## rhombohedral Pt (R3̄m), -1% biaxial strain in the (0001) plane
PET-MAD-S 1.6 (machine-learned potential) results
energy relative to the unstrained cell: 2.761 meV/atom
mean in-plane stress, positive in tension: -3.058 GPa

## Ag8CuSn3 (P3m1), at 0.5 GPa
r2SCAN+D3(BJ) results
remark: doubtful: the k-mesh, or the interpolation on it, may be too coarse
lattice constant a: 3.027 Å
lattice constant c: 28.36 Å

## tetragonal ScMnRuGe₂ (I4̄m2)
PBEsol+DMFT results
largest lasting moment of a d shell in the paramagnet: 2.784 μB
largest instantaneous moment of a d shell: 3.107 μB

## rock-salt GaAs
hybrid DFT (HSE06) results
volume: 18.9 Å³/atom
experiment: GaAs (F-43m): volume 22.59 Å³/atom (diffraction)

## orthorhombic FeRhNi₄ (Amm2), +1% biaxial strain in the (001) plane
BEEF-vdW results
density of states within about 0.2 eV of the Fermi level: 0.943 states/eV per atom
spin polarisation near the Fermi level: -62.42 %
largest spin moment on one atom: 2.850 μB

## cubic double perovskite Ba₂ZnWO₆
PET-OMAD-S (machine-learned potential) results
longitudinal speed of sound in a polycrystal: 5.240 km/s
transverse speed of sound in a polycrystal: 2.743 km/s
elastic Debye temperature: 385.8 K

## tetragonal Ge₃SnSe₂Te₂ (P4mm), +1.6% uniaxial strain along [110]
hybrid DFT (HSE06) results
volume: 26.6 Å³/atom

## tetragonal Ge₄SnO₅ (I4)
SOGGA results
electron effective mass: 0.85 m_e

## Nb4Al3 (I4/mmm)
PET-OMAD-S (machine-learned potential) results
volume: 17.1 Å³/atom

## ScTa2Ga4 (I4/mmm), -0.75% biaxial strain in the (001) plane
r2SCAN+SOC results
calculated band gap: 0.00 eV

## rhombohedral Te₂Se (R3m), +1.2% biaxial strain in the (0001) plane
PET-OMat-S+D3(BJ) (machine-learned potential) results
energy relative to the unstrained cell: 2.093 meV/atom
mean in-plane stress, positive in tension: 0.937 GPa

## tetragonal Fe₂Mg₂OTe₃ (P4̄m2), spins up-up-down-down
hybrid DFT (HSE06) results
largest spin moment on one atom: 3.422 μB

## Tl2WBr6 (Fm-3m), -1% biaxial strain in the (111) plane
DFT (r2SCAN) results
volume: 30.3 Å³/atom

## C2H8ClNOPb (P-1)
rVV10 results
bulk modulus: 9 GPa

## orthorhombic SrNi₃B (Imma)
MACE-MPA-0 (machine-learned potential) results
remark: without LO-TO splitting
highest zone-center phonon: 532 cm-1

## monoclinic HfNbCoSi₂ (C2/m)
DFT (r2SCAN) results
volume: 14.7 Å³/atom